AgAlS2 in P3m1
functional: HISS
theoretical bandgap energy Eg from HISS: 3.42 eV
theoretical HISS minimum direct gap minus fundamental gap: 0.10 eV
observed: AgAlS2 (I-42d): band gap = 3.19 eV (single crystal, 300 K, thermoreflectance)

In8(BF6)(AsF6)7 in R-3
functional: HISS
theoretical bandgap energy Eg from HISS: 0.00 eV

Cu2CdSiTeS3 in Cm
functional: HISS
theoretical bandgap energy Eg from HISS: 2.17 eV
theoretical HISS minimum direct gap minus fundamental gap: 0.09 eV

rhombohedral Al4C3 in R-3m
functional: HISS
theoretical bandgap energy Eg from HISS: 2.60 eV
theoretical HISS minimum direct gap minus fundamental gap: 0.79 eV
observed: band gap = 3.0 eV (approximate value)

PbGa2O5 in Cmcm
functional: HISS
theoretical bandgap energy Eg from HISS: 2.95 eV
theoretical HISS minimum direct gap minus fundamental gap: 0.27 eV

Cu2ZnSiTe2S2 in C2
functional: HISS
theoretical bandgap energy Eg from HISS: 2.22 eV
theoretical HISS minimum direct gap minus fundamental gap: 0.00 eV

BaGa2Se4 in Cccm
functional: HISS
theoretical bandgap energy Eg from HISS: 3.19 eV
theoretical HISS minimum direct gap minus fundamental gap: 0.11 eV

ZnAlAsS in R3m
functional: HISS
theoretical bandgap energy Eg from HISS: 2.69 eV
theoretical HISS minimum direct gap minus fundamental gap: 0.00 eV

ordoñezite (zinc antimonate)
functional: HISS
theoretical bandgap energy Eg from HISS: 3.86 eV
theoretical HISS minimum direct gap minus fundamental gap: 0.11 eV
observed: band gap = 3.31 eV (single crystal, 295 K, UV-vis absorption edge)

wurtsalt ZnZrN2
functional: HISS
theoretical bandgap energy Eg from HISS: 3.77 eV
theoretical HISS minimum direct gap minus fundamental gap: 0.80 eV

defect chalcopyrite cadmium aluminum sulfide in I-4
functional: HISS
theoretical bandgap energy Eg from HISS: 4.51 eV
theoretical HISS minimum direct gap minus fundamental gap: 0.05 eV
observed: optical gap = 3.94 eV (assuming a direct transition, at 85 K, from optical transmittance and reflectance, on a single crystal)

stannite CZGeS in I-42m
functional: HISS
theoretical bandgap energy Eg from HISS: 2.16 eV
theoretical HISS minimum direct gap minus fundamental gap: 0.00 eV
observed: band gap = 2.25 eV (stannite, 300 K, direct)

SrMg2N2 in P-3m1
functional: HISS
theoretical bandgap energy Eg from HISS: 3.64 eV
theoretical HISS minimum direct gap minus fundamental gap: 0.03 eV

Ca3CdO4 in Cmmm
functional: HISS
theoretical bandgap energy Eg from HISS: 5.10 eV
theoretical HISS minimum direct gap minus fundamental gap: 0.36 eV

Ga4SiS4 in Pa-3
functional: HISS
theoretical bandgap energy Eg from HISS: 3.47 eV
theoretical HISS minimum direct gap minus fundamental gap: 0.05 eV

KSbS2 in C2/c
functional: HISS
theoretical bandgap energy Eg from HISS: 2.52 eV
theoretical HISS minimum direct gap minus fundamental gap: 0.03 eV
observed: band gap = 1.67 eV (polycrystal, 300 K, database entry flagged as not calculated)